DFT results

orthorhombic V3C2N [Immm, no. 71], (001)-plane biaxial strain: +0.5% / r2SCAN / atomic volume 8.9 Å3/atom
monoclinic In2S2BrI [Cm, no. 8] / LDA / G_VRH 9.89 GPa / E_Hill 25.89 GPa / Poisson's ratio (Voigt–Reuss–Hill average) 0.308
L10 PtV / WC / lowest q = 0 optical phonon frequency ν_opt (minus sign if imaginary) 166.7 cm⁻¹
orthorhombic zirconium nitride Zr4N3 [Cmmm, no. 65] / rMS-RPBEl / near-Fermi-level density of states (DOS, window half-width ≈ 0.2 eV) 0.377 states/eV per atom
rhombohedral In2SnS2Te2 [R3m, no. 160] / HSE06 / near-Fermi-level density of states (DOS, window half-width ≈ 0.2 eV) 0.225 states/eV per atom
trigonal Tl2Al2SSe3 [P3m1, no. 156] / HSE06 / lowest q = 0 optical phonon frequency ν_opt (minus sign if imaginary) 30.02 cm⁻¹
trigonal Hg3Se2Te [P3m1, no. 156] / PET-OMat-S (machine-learned potential) / compression modulus 37 GPa
orthorhombic Al4PAsSb2 [Pmm2, no. 25] / PBEsol (remark: doubtful) / mean clamped-ion dielectric constant 10.77 / mean long-wavelength refractive index 3.282
tetragonal tantalum titanium vanadium nitride Ta2TiVN4 [P4mm, no. 99] / PBEsol / compression modulus 322 GPa
trigonal lithium gallium selenide LiGaSe2 [P3m1, no. 156] / MS2 / effective mass of electrons 0.13 m_e
orthorhombic strontium gallium tin germanide Sr3Ga2SnGe [Imm2, no. 44] / SevenNet-l3i5 (machine-learned potential) / formation energy from the elements -0.58 eV per atom
Pt, uniaxial strain ε = +3% along [001] / r2SCAN / resistivity ρ at 300 K 10.6 μΩ cm [measured: unstrained Pt (Fm-3m): resistivity 10.6 μΩ cm (bulk)]
Be4ZrTi [Immm] / AM05 / calculated band-gap energy 0.00 eV
BaPdAgIn [R3m] / PBEsol / formation energy from the elements -0.44 eV per atom
r-BN, (0001)-plane biaxial strain: +0.75% / r2SCAN+rVV10 / calculated band-gap energy 4.57 eV [measured: unstrained BN (3-layer polytype, R3m): optical gap 5.95 eV (8 K, micro-photoluminescence)]
tetragonal vanadium ruthenium silicide VRu2Si [P4/mmm, no. 123] / r2SCAN (remark: without LO-TO splitting) / highest phonon wavenumber at q = 0 (without LO–TO splitting) 402 cm⁻¹